Computed values

Experiment gives Si0.5Ge0.5 (diamond-type random alloy, Fd-3m) a highest zone-centre phonon of 490 cm⁻¹ (film, 300 K, Raman scattering). Within CHGNet 0.3.0+D3(BJ) (machine-learned potential), zincblende GeSi (under 4 GPa pressure) (remark: without LO-TO splitting) is found to have a maximum zone-center phonon frequency (no LO-TO splitting) of 354 cm^-1. Within DFT (r2SCAN), a 2D sheet of molybdenum(IV) selenide (MoSe2) (in-plane strain: -1%, biaxial) (remark: without LO-TO splitting) is found to have a maximum zone-center phonon frequency (no LO-TO splitting) of 356 cm^-1. Measurements on unstrained C (diamond, Fd-3m) find a highest zone-centre phonon of 1332 cm⁻¹ (single crystal, T2g, Raman). Within DFT (LDA), carbon (C) (space group R-3m) (+2% (0001) biaxial strain) (remark: without LO-TO splitting) is found to have a maximum zone-center phonon frequency (no LO-TO splitting) of 1494 cm^-1. AlGa2NP2 (space group Imm2) (under 20 GPa pressure) was studied in DFT (PBE) (remark: without LO-TO splitting), where its maximum zone-center phonon frequency (no LO-TO splitting) equals 685 cm^-1. Within GFN1-xTB (tight binding), Al2AuInP4 (space group Pmm2) (remark: without LO-TO splitting) is found to have a maximum zone-center phonon frequency (no LO-TO splitting) of 410 cm^-1. Within optB88-vdW, trilithium arsenide (Li3As) (space group Fm-3m) (remark: without LO-TO splitting) is found to have a maximum zone-center phonon frequency (no LO-TO splitting) of 371 cm^-1. spinel copper cobalt sulfide was studied in DFT (PBEsol) (remark: without LO-TO splitting), where its maximum zone-center phonon frequency (no LO-TO splitting) equals 414 cm^-1. C2Ge3Si3Sn2 (space group R3m) was studied in SevenNet-l3i5 (machine-learned potential) (remark: doubtful: it relaxed to a cell whose proportions differ from the given one's by over 8%; without LO-TO splitting), where its maximum zone-center phonon frequency (no LO-TO splitting) equals 641 cm^-1.